{"compound": "monoclinic Cr₂VSe₄", "space_group": "C2/m, #12", "method": "DFT-r2SCAN", "elastic constant (C11) [GPa]": 114, "elastic constant (C12) [GPa]": 37.4, "elastic constant (C13) [GPa]": 32.2, "elastic constant (C22) [GPa]": 127, "elastic constant (C23) [GPa]": 45.3, "elastic constant (C33) [GPa]": 136}
{"compound": "monoclinic AgAuP₃", "space_group": "C2/m, #12", "method": "DFT-r2SCAN", "elastic constant (C11) [GPa]": 209, "elastic constant (C12) [GPa]": 45.3, "elastic constant (C13) [GPa]": 57.0, "elastic constant (C22) [GPa]": 143, "elastic constant (C23) [GPa]": 66.8, "elastic constant (C33) [GPa]": 90.5}
{"compound": "orthorhombic TeO₂", "space_group": "Pnma, #62", "method": "r²SCAN+rVV10", "remark": "elastically unstable", "elastic constant (C11) [GPa]": 149, "elastic constant (C12) [GPa]": 20.8, "elastic constant (C13) [GPa]": 22.8, "elastic constant (C22) [GPa]": 184, "elastic constant (C23) [GPa]": -9.0, "elastic constant (C33) [GPa]": 50.3}
{"compound": "tetragonal Ti₄RhIr", "space_group": "P4/mmm, #123", "method": "DFT-r2SCAN", "elastic constant (C11) [GPa]": 329, "elastic constant (C12) [GPa]": 114, "elastic constant (C13) [GPa]": 128, "elastic constant (C33) [GPa]": 261, "elastic constant (C44) [GPa]": 113, "elastic constant (C66) [GPa]": 95.6}
{"compound": "tetragonal Ti₃CuGa₂", "space_group": "P4/mmm, #123", "method": "DFT-r2SCAN", "elastic constant (C11) [GPa]": 217, "elastic constant (C12) [GPa]": 62.7, "elastic constant (C13) [GPa]": 104, "elastic constant (C33) [GPa]": 184, "elastic constant (C44) [GPa]": 108, "elastic constant (C66) [GPa]": 54.9}
{"compound": "orthorhombic Ti₅MnCo₆", "space_group": "Cmmm, #65", "method": "DFT-r2SCAN", "elastic constant (C11) [GPa]": 293, "elastic constant (C12) [GPa]": 89.8, "elastic constant (C13) [GPa]": 107, "elastic constant (C22) [GPa]": 295, "elastic constant (C23) [GPa]": 103, "elastic constant (C33) [GPa]": 278}
{"compound": "layered perovskite Sr2RuO4", "space_group": "I4/mmm", "method": "DFT-r2SCAN", "elastic constant (C11) [GPa]": 314, "elastic constant (C12) [GPa]": 63.0, "elastic constant (C13) [GPa]": 79.4, "elastic constant (C33) [GPa]": 252, "elastic constant (C44) [GPa]": 64.7, "elastic constant (C66) [GPa]": 58.1, "measured": "C11 232 GPa (single crystal, 300 K, resonant ultrasound spectroscopy), C12 106 GPa (single crystal, 300 K, resonant ultrasound spectroscopy), C13 85 GPa (tetragonal layered perovskite, single crystal, 4 K, resonant ultrasound spectroscopy), C33 257.2 GPa (tetragonal layered perovskite, single crystal, 4 K, resonant ultrasound spectroscopy), C44 65.7 GPa (300 K, resonant ultrasound spectroscopy), C66 65.5 GPa (tetragonal layered perovskite, single crystal, 4 K, resonant ultrasound spectroscopy)"}
{"compound": "orthorhombic MoRuSi", "space_group": "Pnma, #62", "method": "DFT-r2SCAN", "elastic constant (C44) [GPa]": 94.5, "elastic constant (C55) [GPa]": 126, "elastic constant (C66) [GPa]": 124}
{"compound": "cubic Sc₂AgAl", "space_group": "Fm3̄m, #225", "method": "DFT-r2SCAN", "elastic constant (C11) [GPa]": 113, "elastic constant (C12) [GPa]": 71.3, "elastic constant (C44) [GPa]": 64.9}
{"compound": "orthorhombic Ta₂Rh₃Ir₃", "space_group": "Pmmm, #47", "method": "DFT-r2SCAN", "elastic constant (C11) [GPa]": 518, "elastic constant (C12) [GPa]": 209, "elastic constant (C13) [GPa]": 230, "elastic constant (C22) [GPa]": 517, "elastic constant (C23) [GPa]": 220, "elastic constant (C33) [GPa]": 512}
{"compound": "orthorhombic La₅Co₂Al₃", "space_group": "Cmcm, #63", "method": "DFT-r2SCAN", "remark": "elastically unstable", "elastic constant (C11) [GPa]": 103, "elastic constant (C12) [GPa]": 23.3, "elastic constant (C13) [GPa]": 35.7, "elastic constant (C22) [GPa]": 87.6, "elastic constant (C23) [GPa]": 35.1, "elastic constant (C33) [GPa]": 70.5}
{"compound": "hexagonal CaPd₆Al₄", "space_group": "P6̄m2, #187", "method": "DFT-r2SCAN", "elastic constant (C11) [GPa]": 197, "elastic constant (C12) [GPa]": 101, "elastic constant (C13) [GPa]": 106, "elastic constant (C33) [GPa]": 183, "elastic constant (C44) [GPa]": 69.2}
{"compound": "hexagonal Ti₅Si₃N", "space_group": "P6₃/mcm, #193", "method": "DFT-r2SCAN", "elastic constant (C11) [GPa]": 359, "elastic constant (C12) [GPa]": 96.6, "elastic constant (C13) [GPa]": 77.6, "elastic constant (C33) [GPa]": 326, "elastic constant (C44) [GPa]": 128}
{"compound": "monoclinic PtAgAu", "space_group": "C2/m, #12", "method": "DFT-r2SCAN", "elastic constant (C46) [GPa]": -12.4}
{"compound": "monoclinic Pd₆B", "space_group": "C2/c, #15", "method": "DFT-r2SCAN", "elastic constant (C11) [GPa]": 236, "elastic constant (C12) [GPa]": 149, "elastic constant (C13) [GPa]": 139, "elastic constant (C22) [GPa]": 236, "elastic constant (C23) [GPa]": 135, "elastic constant (C33) [GPa]": 240}
{"compound": "IrPt6Zn", "space_group": "C2/m", "method": "DFT-r2SCAN", "elastic constant (C46) [GPa]": -0.5}
{"compound": "orthorhombic CuRhSnSe₄", "space_group": "Imma, #74", "method": "DFT-r2SCAN", "elastic constant (C44) [GPa]": 46.1, "elastic constant (C55) [GPa]": 44.0, "elastic constant (C66) [GPa]": 29.1}
{"compound": "hexagonal Mg₆PtIn₂", "space_group": "P6̄2m, #189", "method": "DFT-r2SCAN", "elastic constant (C11) [GPa]": 98.6, "elastic constant (C12) [GPa]": 32.4, "elastic constant (C13) [GPa]": 37.3, "elastic constant (C33) [GPa]": 53.9, "elastic constant (C44) [GPa]": 23.3}
{"compound": "SrPt2As2", "space_group": "P21/c", "method": "DFT-r2SCAN", "elastic constant (C44) [GPa]": 30.2, "elastic constant (C55) [GPa]": 41.0, "elastic constant (C66) [GPa]": 33.9, "elastic constant (C15) [GPa]": 1.6, "elastic constant (C25) [GPa]": -2.7, "elastic constant (C35) [GPa]": -3.9}
{"compound": "Sr3Mg2Au4", "space_group": "C2/m", "method": "DFT-r2SCAN", "elastic constant (C11) [GPa]": 53.2, "elastic constant (C12) [GPa]": 48.8, "elastic constant (C13) [GPa]": 32.1, "elastic constant (C22) [GPa]": 74.3, "elastic constant (C23) [GPa]": 37.5, "elastic constant (C33) [GPa]": 73.2}
{"compound": "Ba4TiSb4", "space_group": "P42/nmc", "method": "r²SCAN+rVV10", "elastic constant (C11) [GPa]": 52.7, "elastic constant (C12) [GPa]": 31.6, "elastic constant (C13) [GPa]": 19.4, "elastic constant (C33) [GPa]": 60.5, "elastic constant (C44) [GPa]": 12.9, "elastic constant (C66) [GPa]": 28.4}
{"compound": "tetragonal Y₂Ni₄Ga₃Si", "space_group": "P4̄m2, #115", "method": "DFT-r2SCAN", "elastic constant (C11) [GPa]": 196, "elastic constant (C12) [GPa]": 67.2, "elastic constant (C13) [GPa]": 114, "elastic constant (C33) [GPa]": 165, "elastic constant (C44) [GPa]": 58.0, "elastic constant (C66) [GPa]": 41.5}
{"compound": "orthorhombic AuInS₂", "space_group": "Ibam, #72", "method": "r²SCAN+rVV10", "elastic constant (C44) [GPa]": 5.8, "elastic constant (C55) [GPa]": 13.4, "elastic constant (C66) [GPa]": 16.8}
{"compound": "monoclinic La₄MgIn", "space_group": "C2/m, #12", "method": "DFT-r2SCAN", "elastic constant (C44) [GPa]": 27.3, "elastic constant (C55) [GPa]": 22.2, "elastic constant (C66) [GPa]": 25.3, "elastic constant (C15) [GPa]": -5.1, "elastic constant (C25) [GPa]": -0.6, "elastic constant (C35) [GPa]": 2.5}